DFT results

Calculations on AlAs2Ga (space group P3m1, trigonal) ((2,2) superlattice) with GFN1-xTB (tight binding) yield an isotropic shear modulus μ (Hill approximation) of 29.26 GPa and a Young's modulus E in the Hill approximation of 75.73 GPa.

With PBEsol, we obtain for CoTa2 (space group Fm-3m) an average volume per atom of 16.8 Å³/atom. In the lab, CoTa2 (I4/mcm) shows a volume of 15.49 Å³/atom (diffraction).